Computed values

Task: estimate the DFT (LDA) result for cubic bismuth ruthenium oxide (Fd-3m, No. 227) (-1.5% biaxial strain in the (110) plane).
Answer: calculated band gap 0.00 eV

Q: What does DFT (PBE) give for zinc-blende ZnS (F-43m)?
A: The volume is 20.3 Å³/atom.
In the lab, it shows a volume of 19.84 Å³/atom (diffraction).

Task: estimate the DFT (PBE) result for rhombohedral Y2Sc2InN5 (R3m, No. 160).
Answer: volume 13.1 Å³/atom

Q: What does r2SCAN+rVV10 give for YSc3Ga3N7 (I4mm) (remark: doubtful: it includes the strain energy of another functional's geometry)?
A: The formation energy is -1.33 eV/atom.

Q: What does DFT (LDA) give for trigonal MoVS2Se2 (P3m1, No. 156) (+1.2% biaxial strain in the (0001) plane)?
A: The magnetic moment is 0.11 μB/atom.

Q: What does DFT (r2SCAN) give for cubic ThPtSn (F-43m, No. 216) (remark: without LO-TO splitting)?
A: The highest zone-center phonon is 142 cm-1.

Q: What does DFT (PBEsol) give for trigonal NbMoCSi (P3m1, No. 156) (P3m1 order with 57% unlike pairs)?
A: The calculated band gap is 0.00 eV.

Task: estimate the DFT (PBE) result for tetragonal ZrWTe8 (P422, No. 89).
Answer: density of states within about 0.2 eV of the Fermi level 0.305 states/eV per atom, shear modulus (Hill average) 19.45 GPa, Young's modulus (Hill average) 48.38 GPa, elastic constant C11 69.88 GPa, elastic constant C12 14.97 GPa and elastic constant C13 9.61 GPa

Task: estimate the LDA+U result for orthorhombic Sr2CdWO6 (Imm2, No. 44) (remark: doubtful).
Answer: hole mass (harmonic mean over directions) 0.637 m_e

Task: estimate the HSE06@PBE result for zinc-blende SiGe.
Answer: calculated smallest direct gap 2.509 eV

Q: What does DFT (r2SCAN) give for Ta2Nb3C5 (Immm) (+0.75% uniaxial strain along [100])?
A: The lattice constant a is 3.186 Å, the lattice constant b is 4.477 Å, the lattice constant c is 15.78 Å, the density is 10.34 g/cm³, the mean distance to the nearest neighbour is 2.234 Å and the shortest distance from Ta to its first shell of neighbours is 2.226 Å.

Task: estimate the GW (G0W0 from PBE) result for monoclinic HfZrGe2O8 (P2, No. 3).
Answer: calculated band gap 5.55 eV

Task: estimate the EAM (force field) result for CoPtNi (Imm2) (+1% biaxial strain in the (001) plane).
Answer: energy relative to the unstrained cell 1.995 meV/atom and mean in-plane stress, positive in tension 2.685 GPa

Task: estimate the PBE+D3(BJ) result for triclinic Se3As2S11 (P-1, No. 2) (+0.8% uniaxial strain along [001]).
Answer: calculated smallest direct gap 0.898 eV

Task: estimate the DFT (r2SCAN) result for tetragonal Zr2OsCu (P4/mmm, No. 123).
Answer: density of states within about 0.2 eV of the Fermi level 0.744 states/eV per atom and mean Fermi velocity 3.384 10⁵ m/s

Task: estimate the DFT (PBE) result for tetragonal ZrVC2 (P4/mmm, No. 123) (-1.5% biaxial strain in the (001) plane).
Answer: density of states at the Fermi level 0.508 states/eV per atom, mean Fermi velocity 3.820 10⁵ m/s, energy relative to the unstrained cell 9.333 meV/atom and mean in-plane stress, positive in tension -9.025 GPa

Q: What does DFT (PBEsol) give for trigonal LaAlInN3 (P3m1, No. 156) (on the lattice of YAlInN3)?
A: The mean distance to the nearest neighbour is 2.211 Å and the mean distance from the La site to its 6 nearest neighbours is 2.428 Å.

Q: What does GFN1-xTB (tight binding) give for In2Ga2P3As (R3m) (-1.5% biaxial strain in the (0001) plane)?
A: The volume is 23.8 Å³/atom.

Task: estimate the PET-OMat-S (machine-learned potential) result for trigonal IrPd2NiSi2 (P3m1, No. 156) (remark: without LO-TO splitting).
Answer: highest zone-center phonon 381 cm-1

Task: estimate the DFT (PBE) result for rhombohedral PbRuO3 (R3m, No. 160).
Answer: density of states within about 0.2 eV of the Fermi level 0.545 states/eV per atom, spin polarisation near the Fermi level -10.69 % and largest spin moment on one atom 1.086 μB

Q: What does DFT (LDA) give for monoclinic Cd3In2GeO8 (Cm, No. 8) (on the lattice of Cd3In2SiO8)?
A: The mean distance to the nearest neighbour is 2.023 Å and the mean distance from the Ge site to its 6 nearest neighbours is 1.956 Å.

Q: What does DFT (PBEsol) give for rhombohedral BiRuAl2O6 (R3, No. 146) (at 5 GPa)?
A: The volume is 10.2 Å³/atom.

Q: What does DFT (PBEsol) give for NiSe (P42/mmc)?
A: The calculated band gap is 0.00 eV.

Task: estimate the DFT (PBEsol) result for trigonal AlSc2N3 (P-3m1, No. 164).
Answer: calculated band gap 0.30 eV